First-principles data

AgLiMgSe₃SiTe (space group P1, #1) by HSE06 → mean atomic volume 26 Å³/atom
O₁₂Pb₃Sn₅ (space group P1, #1) by LDA (remark: doubtful) → harmonic mean of the directional hole effective masses 1.508 mₑ
LiO₂RbZn (space group I-4m2, #119) by B3PW91 → theoretical lowest direct band-gap energy E_dir 4.278 eV
MoSe₃TeZr (space group P3m1, #156), -0.5% (0001) biaxial strain by OFR2 → DOS within ~0.2 eV of E_F 0.393 states/eV per atom
Pb7C3 (space group Imm2) by HSE06 → formation energy 1.0 eV atom⁻¹
AlInSb₂ (space group P-4m2, #115), at a pressure of 3 GPa by HSE06 → theoretical band-gap energy 1.4 eV
CSi (space group P3m1, #156), +3% [11-20] uniaxial strain, lateral dimensions fixed by HSE06 (remark: without LO-TO splitting) → highest optical phonon frequency at Γ 940 cm-1 [observed: unstrained CSi (3-layer polytype, F-43m): highest zone-centre phonon = 795 cm⁻¹ (Raman)]
SnGeSi2O8 (space group Cmm2) by PBEsol → static k value 15
MgNZr₃ (space group Pmmm, #47) by PET-OMAD-S (machine-learned potential) → formation energy -0.8 eV atom⁻¹
BaHN (space group I4mm, #107) by PBEsol+D3(BJ) (remark: doubtful) → electron effective mass 0.31 mₑ
Hf2Cd (space group I4/mmm), on the lattice of Hf2Sb by r2SCAN → in-plane ρλ product 10.09 10⁻¹⁶ Ω m², ρλ along the c-axis 14.74 10⁻¹⁶ Ω m²
PdTa₈ (space group I4/mmm, #139), at a pressure of 3 GPa by r2SCAN → DOS within ~0.2 eV of E_F 0.704 states/eV per atom
Al₂AuPt₃Y₂ (space group P3m1, #156), at the lattice parameters of Y₂Pt₃NiAl₂ by r2SCAN → DOS within ~0.2 eV of E_F 0.487 states/eV per atom
AuIn₂Pd (space group P4/mmm, #123) by PBEsol (remark: without LO-TO splitting) → highest optical phonon frequency at Γ 157 cm-1
ScPd2Cu (space group P4/mmm) by r2SCAN → θ_D^el 349.6 K
O₂SSeSnSr₂ (space group Cm, #8), -1% (100) biaxial strain by PBEsol → theoretical lowest direct band-gap energy E_dir 2.110 eV